According to r2SCAN+rVV10, Na6PdI6Br2 (space group Fm-3m) has a largest atomic moment of 1.00 μB, a magnetisation of 0.00 T and a lead of parallel spins over the best other order of -27 meV per magnetic atom.
According to DFT (r2SCAN), Ta2ReCo (space group Fm-3m) has a largest atomic moment of 1.64 μB, a magnetisation of 0.32 T, a size of the spin polarisation at Fermi level of 38 % and a lead of parallel spins over the best other order of 25 meV per magnetic atom.
According to DFT (r2SCAN), LuPt (space group Pnma, #62) has a bulk modulus of 121 GPa.
At the hybrid DFT (HSE06) level, ThZrCl8 (space group I-4, #82) shows a calculated least direct gap of 4.10 eV.
At the DFT (PBE) level, URhGa5 (space group P4/mmm, #123) shows a volume of 18.1 Å³ per atom.
According to HSEsol, Zn4TeS3 (space group I-42m, #121) has a calculated band gap of 2.63 eV.
At the r2SCAN+U level, Mn3(BF4)2F4 (space group C2, #5) shows a density of 3.23 g/cm³ and an energy above competing phases of 16 meV/atom.
At the r2SCAN+rVV10 level, Au3NbTe4 (space group P-3m1, #164) (remark: the magnetic order is undecided) shows a largest atomic moment of 0.35 μB, a magnetisation of 0.00 T, a size of the spin polarisation at Fermi level of 0.0 % and a lead of parallel spins over the best other order of -2 meV per magnetic atom.
According to PBEsol+DMFT at 600 K, paramagnetic, Mn2Ga2S5 (space group P-3m1, #164) (double counting: following, kelvin: 600) has a gap of the paramagnet by DMFT of 0.8 eV, a paramagnet's largest lasting local moment along one axis by DMFT of 4.8 μB and a largest instantaneous local moment along one axis by DMFT of 4.78 μB. In experiments on Mn2Ga2S5 (P-3m1), the band gap is 1.58 eV (powder, diffuse reflectance).
According to r2SCAN+rVV10, Ta2O4ICl (space group C2/m) has a bulk modulus of 60 GPa.
According to r2SCAN+U, FePO3F (space group Cmc2_1, #36) has a density of 3.57 g/cm³ and an energy above competing phases of 22 meV/atom.
At the r2SCAN+U level, K2WF7 (space group P2_1, #4) shows a volume of 18.2 Å³ per atom.
At the r2SCAN+rVV10 level, BOF (space group P6_3, #173) shows a density of 2.64 g/cm³, an energy above competing phases of 49 meV/atom and a cohesive energy of 6.07 eV/atom.
According to DFT (PBE), VMo2N2 (space group I4/mmm, #139) has a volume of 10.7 Å³ per atom.
According to r2SCAN+U, CrO2 (space group I4/m, #87) has a density of 3.98 g/cm³ and a states at Fermi level of 0.287 per eV per atom. Experimentally, CrO2 (P42/mnm) has a density of 4.9 g/cm³.
According to optB86b-vdW, PbO2 (space group P4_2/nmc, #137) has a density of 9.92 g/cm³, an energy above competing phases of 32 meV/atom and a states at Fermi level of 0.05 per eV per atom. Experimentally, PbO2 (plattnerite, P42/mnm) has a density of 9.6 g/cm³.
At the DFT (r2SCAN) level, Mn2Rh4Se3S5 (space group Cm, #8) shows a largest atomic moment of 4.07 μB, a magnetisation of 0.00 T and a lead of parallel spins over the best other order of -68 meV per magnetic atom.
According to DFT (r2SCAN), Sr2CaAl3Si3 (space group P-62m, #189) has an energy of formation of -0.45 eV per atom.
According to hybrid DFT (HSE06), KCrSe2 (space group R3m) has a calculated band gap of 1.60 eV.
At the constrained RPA (on r2SCAN's bands without spin) level, LiRuF6 (space group R-3, #148) (bands: r2scan) shows a repulsion U in the frontier d bands by constrained RPA of 5.2 eV, a Hund's coupling J in the frontier d bands by constrained RPA of 0.31 eV, a ratio U/W of the frontier d bands by constrained RPA of 13.53 and a ratio of the cost of moving an electron between two ions to its orbitals' spread by hopping of 16.42.
According to DFT (r2SCAN), Th2(Te2O6)(SO4)2 (space group P2_1/c, #14) has a density of 5.73 g/cm³, an energy above competing phases of 16 meV/atom and a cohesive energy of 5.32 eV/atom.
According to r2SCAN+rVV10, MnNi2P2 (space group P2_1/m, #11) has a net moment of 0.00 μB per atom.
According to r2SCAN+U, ilmenite-type MgMnO3 has a calculated least direct gap of 2.70 eV.
According to DFT (PBE), Mg2Sb2O5 (space group C2/c, #15) has a volume of 18.6 Å³ per atom.
According to DFT (PBE), Na2CuBe3P3 (space group Imm2) has a density of 2.83 g/cm³, an energy above competing phases of 56 meV/atom and a cohesive energy of 3.37 eV/atom.
According to DFT (r2SCAN), La2MgSb4 (space group P-4m2, #115) has a net moment of 0.00 μB per atom.
According to r2SCAN+rVV10, Ni8PbBi (space group Cm) has a volume of 14.6 Å³ per atom.
At the r2SCAN+rVV10 level, TlAuTe (space group P6_3/mmc, #194) shows a net moment of 0.00 μB per atom.
At the DFT (PBE) level, LuNi4In (space group F-43m, #216) shows a volume of 14.3 Å³ per atom.
According to r2SCAN+U, Mn2WF7 (space group C2, #5) has a density of 5.10 g/cm³.
At the r2SCAN+rVV10 level, Li2SnSe3 (space group R-3, #148) shows a density of 4.95 g/cm³ and a cohesive energy of 3.40 eV/atom. When Li2SnSe3 (monoclinic) is measured, the density is 4.078 g/cm³ (single crystal, calculated from X-ray cell).
At the PBE+U level, ZrVF6 (space group Fm-3m, #225) shows a static permittivity of 5.0.